Simulation summary

## (11-20)-oriented wurtzite beryllium telluride surface, 4.0 Å thin film
DFT (PBE) results
ionization potential (IP): 5.9 eV

## Ga3Al2P4As (Cm), (010) surface, 3.9 Å film
WC results
ionization potential (IP): 5.7 eV

## (100)-oriented orthorhombic Al2SSe surface (Pmn21), 5.6 Å thin film
DFT (PBE) results
ionization potential (IP): 5.0 eV

## (010)-oriented orthorhombic AsGa2In3P4 surface (Imm2), 8.1 Å thin film
DFT-LDA results
ionization potential (IP): 5.1 eV

## (010)-oriented orthorhombic stannic oxide surface (Pbca), 9.7 Å thin film
PBE+D3 results
ionization potential (IP): 8.2 eV
measured: SnO2 (P42/mnm): ionisation energy = 8.6 eV

## (110)-oriented cubic zinc telluride surface (F-43m), 4.4 Å thin film
RPBE+D3(BJ) results
ionization potential (IP): 5.4 eV
measured: ionisation energy = 5.76 eV ((110) face)

## monoclinic GeS2Se2Sn (Pm), sheet, thickness of 2 layers
PBE+D3(BJ) results
remark: doubtful
ionization potential (IP): 5.6 eV

## ZrSiC2 (P63mc), (11-20) surface, 8.2 Å film
PBE0@PBE results
ionization potential (IP): 4.4 eV

## (001)-oriented orthorhombic bismuth(III) phosphate surface (Cmcm), 3.6 Å thin film
HSE06@PBE results
ionization potential (IP): 8.2 eV

## (010)-oriented monoclinic Al2AsBi2In surface (Cm), 4.5 Å thin film
DFT (PBEsol) results
ionization potential (IP): 4.7 eV

## (11-20)-oriented A-type yttrium(III) oxide surface (P-3m1), 7.3 Å thin film
DFT (PBEsol) results
ionization potential (IP): 4.4 eV

## indium(III) antimonide, (110) film, thickness ≈ 11 Å, Bi substituted for the outermost Sb
DFT-LDA results
ionization potential (IP): 4.4 eV

## (11-20)-oriented trigonal CdHgTe3Zn surface (P3m1), 9.0 Å thin film
HSEsol results
ionization potential (IP): 5.7 eV

## (001)-oriented rutile-type silicon dioxide surface, 12.1 Å thin film
r²SCAN+rVV10 results
ionization potential (IP): 7.0 eV
measured: SiO2 (amorphous): ionisation energy = 9.4 eV

## Ga2AlN3 (Imm2), (010) surface, 14.2 Å film
DFT (PBEsol) results
ionization potential (IP): 5.9 eV

## (110)-oriented γ-cuprous bromide surface, 6.1 Å thin film
PBEsol+D3(BJ) results
ionization potential (IP): 5.2 eV